PBE+U gives Ni$_{8}$Gd$_{3}$Sb$_{4}$ (Fm$\bar{3}$m) a highest spin moment of any atom of 6.910 Bohr magnetons.
PET-MAD-S 1.6 (machine-learned potential) predicts that rutile HfO2 (P42/mnm) has an atomic volume of 12.5 A^3/atom. In experiments on HfO2 (P21/c), the volume is 11.53 Å³/atom (diffraction).
DFT-PBEsol predicts that C15 TiBe$_{2}$ (at p = 9 GPa) has an electronic density of states near the Fermi level (within about 0.2 eV) of 0.531 states/eV per atom, a spin polarization around the Fermi energy of -3.97 % and a highest spin moment of any atom of 0.598 Bohr magnetons.
GFN1-xTB (tight binding) predicts that ordered Sn$_{0.2}$Si$_{0.3}$Ge$_{0.5}$ (I$\bar{4}$m2) (uniaxially strained by -1.6% along [110]) has an atomic volume of 24.7 A^3/atom.
DFT-PBEsol predicts that barium metasilicate (Amm2) has a bulk modulus K of 96 GPa.
DFT-PBEsol gives an atomically thin sheet of ZrSnTe$_{4}$ an electronic density of states near the Fermi level (within about 0.2 eV) of 0.356 states/eV per atom.
DFT-PBE gives manganese (Fm$\bar{3}$m) (remark: doubtful) a bulk modulus K of 284 GPa. When Mn (α, I-43m) is measured, the bulk modulus is 120 GPa.
DFT-PBE predicts that In2Ag4Cl5Br (P3m1) (+2% biaxial strain in the (10-10) plane) has a m$_{e}$* of 0.41 m_e.
GFN1-xTB (tight binding) gives Ge$_{3}$C (P$\bar{4}$m2) an atomic volume of 18.3 A^3/atom.
DFT-HSE06 predicts that an atomically thin sheet of indium monoselenide (biaxial in-plane strain ε = -1%) has a calculated E$_{g}$^dir of 2.413 eV.
DFT-r2SCAN gives YScGaN3 (P3m1) (remark: doubtful: it includes the strain energy of another functional's geometry) a heat of formation of -1.38 eV atom⁻¹.
PET-OMat-S (machine-learned potential) gives CoCu (P-6m2) a bulk modulus K of 171 GPa.